When Ge3 O7 Sn1 (C2) is calculated with GGA-PBEsol, the mean atomic volume is 12.0 A^3/atom.
We ran GGA-PBE on rutile hafnium(IV) oxide and found that its calculated E_gap is 3.86 eV. In experiments on HfO2 (phase not stated), the band gap is 5.8 eV (approximate).
We ran MACE-MPA-0 (machine-learned potential) on NiRu2Al3 (P-3m1) and found that its enthalpy of formation is -0.69 eV/atom.
We ran r2SCAN+D3(BJ) on gallium monophosphide (GaP) and found that its mean atomic volume is 20.3 A^3/atom. In experiments on GaP (F-43m), the volume is 20.24 Å³/atom (diffraction).
When Mo2 S8 Ta1 W1 (Pmm2) (uniaxially strained by +0.8% along [001]) is calculated with GFN1-xTB (tight binding), the mean atomic volume is 17.2 A^3/atom.
We ran PET-OMAD-S (machine-learned potential) on In3Al5N8 (P3m1) (+4.5% uniaxial strain along [0001]) and found that its energy relative to the unstrained structure is 21.58 meV/atom and its σ_uniaxial (tensile > 0) is 12.83 GPa.
We ran GGA-PBE on Pd1 Pt2 Te3 (Cmc2_1) and found that its mean atomic volume is 22.4 A^3/atom.
When Mn1 Te2 Zn1 (R-3m) (uniaxially strained by +2.4% along [0001]) is calculated with CHGNet 0.3.0 (machine-learned potential), the mean atomic volume is 24.6 A^3/atom.
When Cd2SSe (P3m1) is calculated with PET-OMAD-S (machine-learned potential) (remark: without LO-TO splitting), the top zone-centre optical mode is 261 cm⁻¹.
When a 2D sheet of Ge1 Se2 Sn1 (biaxially strained in plane by +2%) is calculated with GGA-PBEsol (remark: without LO-TO splitting), the top zone-centre optical mode is 228 cm⁻¹.
We ran PET-OMat-S (machine-learned potential) on Pt7 Si4 (Imm2) (under biaxial strain of -0.5% in the (100) plane) and found that its mean atomic volume is 15.0 A^3/atom.
When α-SnS (Pnma) is calculated with HSE06@PBE, the calculated E_gap is 1.23 eV. Measurements on it find a band gap of 1.09 eV (orthorhombic (GeS-type, Pnma), single crystal, 300 K, optical absorption).
When Ge1 O7 Sn1 Y2 (Cm) (under biaxial strain of -1.5% in the (010) plane) is calculated with GGA-PBE (remark: doubtful), the hole effective mass (harmonic mean over directions) is 2.351 m_0.
We ran GGA-PBE on Fe1 Mn1 Te2 (P-3m1) and found that its mean atomic volume is 19.8 A^3/atom.
We ran LDA on WTiS2Te2 (P-6m2) (remark: doubtful: it includes the strain energy of another functional's geometry) and found that its enthalpy of formation is -0.72 eV/atom.
We ran PET-OMat-S (machine-learned potential) on C8 Si7 Ti1 (P3m1) (under biaxial strain of -3% in the (0001) plane) and found that its energy relative to the unstrained structure is 33.72 meV/atom and its mean in-plane stress σ∥ (positive = tensile) is -17.61 GPa.